Computed values

Task: estimate the HSE result for the beta-Si$_3$N$_4$ (0001) surface (5.9 Å thick film).
Answer: IP 7.00 eV

Q: What does GGA-PBE give for the (100) surface of WRuO4 (Cmmm) (13.6 Å film)?
A: The workfunction is 5.66 eV.

Task: estimate the GGA-PBE result for W substituting for Nb in TaNbAl6 (Cmmm) (under -0.75% of biaxial strain in the (010) plane ({001} on the underlying tetragonal axes), 1 in 4).
Answer: electronic density of states near the Fermi level (within about 0.4 eV) 0.181 states/eV per atom

Q: What does r²SCAN give for Ge-site Bi (Bi$_{Ge}$) (site 1 of 3) in Ge$_3$SiO$_8$ (No. 3) (1-in-6 replacement) (remark: doubtful: the moment doesn't fit the electron count, so bands are partly filled on this k-mesh)?
A: The cell spin magnetic moment is 0.503 μB and the largest atomic spin magnetic moment is 0.115 μB.

Task: estimate the GGA-PBEsol result for In (Im-3m).
Answer: electronic density of states near the Fermi level (within about 0.2 eV) 0.466 states/eV per atom and ⟨v$_F$⟩ 15.08 10⁵ m/s

Task: estimate the GGA-PBEsol result for the (001) surface of α-Sr2CrO4 (I4/mmm) (12.5 Å film).
Answer: workfunction 2.52 eV

Task: estimate the r²SCAN result for a neutral native Ca interstitial (Ca$_{i}$) in 6R-CaGe$_2$ (Ca-rich limit, 24-atom supercell) (remark: doubtful).
Answer: formation enthalpy 2.38 eV

In experiments on BN (P-6m2), the optical gap is 5.83 eV (film, 1 layer, UV-vis absorption).
Q: What does HSE06@PBE give for a sheet of BN (P-6m2) (4 layers)?
A: The calculated band gap is 5.64 eV.

Q: What does PET-OMat-S (machine-learned potential) give for Ag$_2$CuAl (No. 119)?
A: The elastic constant C$_{11}$ is 110.7 GPa, the elastic constant C$_{12}$ is 116.3 GPa, the elastic constant C$_{13}$ is 86.23 GPa, the elastic constant C$_{33}$ is 137.0 GPa and the elastic constant C$_{44}$ is 42.90 GPa.

Q: What does GGA-PBEsol give for the Ti$_2$AuCu (110) surface (No. 99) (9.0 Å thick film)?
A: The E$_{surf}$ is 1.87 J/m².

Q: What does PET-OMat-S (machine-learned potential) give for a neutral vacancy on the P sublattice (V$_{P}$) (site 2 of 4) in GaAlP$_2$ (No. 1) (32-atom supercell, elemental reference states)?
A: The formation enthalpy is 3.46 eV.

Q: What does r²SCAN give for the InAlO$_3$ (11$\bar{2}$0) surface (No. 160) (11.5 Å thick film)?
A: The electron affinity is 4.65 eV.